Computed values

| formula | space group | system | theory | calculated electronic band gap [eV] | experiment |
|---|---|---|---|---|---|
| tetragonal K2CdSnS4 | #82 | under 1 GPa | HSE | 2.81 | K2CdSnS4 (monoclinic) at ambient pressure: band gap = 2.2 eV |
| chalcopyrite ZnSnAs2 | #122 | ε_biax = +1% in the (001) plane, all other strains zero | GW (G0W0@HSE06) | 0.63 | unstrained ZnSnAs2 (I-42d): band gap = 0.7 eV (polycrystal, thermal gap from Arrhenius slope of high-temperature conductivity) |
| Mg4ZnSe5 | R3m | +3% uniaxial strain along [1-100] | MS-PBEl | 2.26 | - |
| CdZn3S4 | R3m | at 6 GPa | DD-r2SCANH | 3.45 | Cd0.25Zn0.75S (alloy, P63mc): band gap = 3.2 eV (film, optical absorption) |